Simulation summary

Crystal  Space group  Case  Functional  Remark  Result  experimental value
Pt6Pd4Si5  C2  Ni substituting for Pt (site 5 of 6), 1 in 12  BEEF-vdW  doubtful: it includes the strain energy of another functional's geometry  substitution energy E<sub>sub</sub> 0.55 eV  -
V<sub>2</sub>HfO<sub>7</sub>  Pa-3  Ge<sub>O</sub> defect (next to 2 V), 1 in every 28 substituted  r²SCAN  -  total spin magnetic moment of the cell 2 Bohr magnetons  -
(010) Zn<sub>3</sub>SeTe<sub>2</sub> surface  Cc  18.8 Å thick layer  HISS+SOC  -  calculated minimum direct band gap 2.480 eV  -
delta1-MoN  -  Br<sub>N</sub> defect, with 3.7% bromine  r²SCAN  -  cell parameter a 2.886 Å; c-axis length 2.870 Å; average distance from the dopant site to its 6 nearest neighbors 2.431 Å; relative variation of the volume per atom 2.793 %  -
Rb<sub>4</sub>SiO<sub>4</sub>  P-1  -  GGA-PBEsol  -  calculated bandgap 2.72 eV  -
KCuSe  P63/mmc  (11-20) surface, 4.1 Å film  HSE12s  -  conduction band minimum below the vacuum level 1.63 eV  -
rock salt MgSe  -  C<sub>Se</sub> defect, 1 in every 27 substituted  HSE  doubtful: it includes the strain energy of another functional's geometry  substitution energy E<sub>sub</sub> 6.72 eV  -
Au<sub>3</sub>InAg<sub>12</sub>  Fmm2  -  HSE  doubtful: it includes the strain energy of another functional's geometry  Ag<sub>3</sub>In–Ag<sub>3</sub>Au mixing energy (Pmmn endmembers as reference) -1.151 meV/atom  -
PdK<sub>5</sub>O<sub>2</sub>Br  P4/mmm  neutral K<sub>i</sub> defect, 36-site supercell, all Δμ = 0 relative to the elemental phases  HSE  doubtful: it includes the strain energy of another functional's geometry  energy of formation 1.17 eV  -
Bi<sub>2</sub>PtNiO<sub>8</sub>  P2/m  Sn<sub>Bi</sub> defect, 1 in every 4 substituted  HSEsol  -  total spin magnetic moment of the cell 2.986 Bohr magnetons; maximum spin magnetic moment on a single atom 1.451 Bohr magnetons  -
stishovite (SiO2)  P42/mnm  Pb substituting for Si, 1 in 16  GGA-PBEsol  -  calculated largest eigenvalue gap in the neighborhood of the Fermi level 3.328 eV; calculated E<sub>gap</sub> (HOMO-LUMO) 3.328 eV  undoped SiO2 (P42/mnm): optical gap 8.75 eV (single crystal, 290 K, optical absorption threshold)
Sn<sub>4</sub>AgPt<sub>3</sub>Ba<sub>2</sub>  P-4m2  neutral Sn<sub>Pt</sub> defect (5-fold site), supercell size: 30 atoms  r2SCAN+SOC  -  average DOS within approximately ±0.4 eV of the Fermi level 0.469 states/eV per atom  -